First-principles data

r²SCAN+rVV10 gives tetragonal Cs2GeCl5F [#107] a Ge NQCC (absolute value) of 12.8 MHz, a highest zero-field quadrupole resonance frequency of the Ge nuclei of 2.14 MHz, an EFG tensor eigenvalue Vzz for F of 15.5 ×10²¹ V/m² and an EFG asymmetry (F) of 0.00. r2SCAN predicts that tetragonal IrFeLaSi2 [#119] has a bulk modulus of 119 GPa. r2SCAN predicts that monoclinic ZnRh2Ni6 [#12] has a worst-axis resistivity scaling figure of merit ρ0 × λ of 12.6 ×10⁻¹⁶ Ω m² and a transport spin polarization of 66 %. r2SCAN gives hexagonal MoScC2 [#194] a shear modulus μ of 94.5 GPa, a Young's modulus E of 252 GPa, a Poisson's coefficient ν of 0.33, a mass per unit volume of 6.18 g/cm³, a B of 255 GPa and an A^U of 1.7. r2SCAN gives MgPd6In [I4mm] a g(EF) of 0.76 per eV per atom. r2SCAN gives cubic Ti8CN7 [#225] a g(EF) of 0.38 per eV per atom. r²SCAN+rVV10 predicts that monoclinic C16H14CuO6 [#14] has an avg. Bader vol. (Cu) of 9.3 Å3, an avg. Bader vol. (H) of 5.8 Å3, an avg. Bader vol. (C) of 10.0 Å3 and an avg. Bader vol. (O) of 14.1 Å3. r2SCAN gives Sc2NiPt2Cu [Ibam] a mean net atomic charge of Sc from Bader analysis of 1.67 e, a mean net atomic charge of Ni from Bader analysis of -0.07 e, a mean net atomic charge of Pt from Bader analysis of -1.65 e and a mean net atomic charge of Cu from Bader analysis of 0.03 e. r2SCAN predicts that cubic Ir19Mg10B16 [#217] (remark: metallic, and in good metals electrons carry most of the heat) has a B/G of 3.08, a longitudinal sound velocity of 5.17 km s⁻¹, a shear-wave speed cs of 2.46 km s⁻¹, a mean sound speed of 2.77 km s⁻¹, a Debye temperature of 349 K and a κph,min of 1.0 W/(m·K). r²SCAN shifted to the HSE06 gap gives cubic PbSrRb2F6 [#225] a long-wavelength refractive index of 1.51, an electronic contribution to the dielectric constant of 2.29, a real part of the complex refractive index at 589 nm of 1.53, a Vd of 45, an absorption threshold for vertical transitions at α = 1 μm⁻¹ of 5.99 eV and a calculated energy difference ΔE (absorption onset minus band gap) of 0.13 eV. r2SCAN predicts that orthorhombic Pt6Co5V [#71] has a magnitude of the V spin magnetic moment with spin-orbit coupling of 1.38 μB, a magnitude of the Co spin magnetic moment with spin-orbit coupling of 2.13 μB, a magnitude of the Pt spin magnetic moment with spin-orbit coupling of 0.27 μB and a net spin moment with SOC of 10.06 μB per formula unit. r2SCAN gives Hf3N4 [Fd-3m] a shear modulus μ of 103 GPa, a Young's modulus E of 269 GPa, a Poisson's coefficient ν of 0.31, a mass per unit volume of 10.6 g/cm³, a B of 230 GPa and an A^U of 0.24. As measured, Hf3N4 (I-43d) has a bulk modulus of 227 GPa (powder, compression measurements). As measured, Hf3N4 (cubic (c-Hf3N4), I-43d) has a density of 13.06 g/cm³.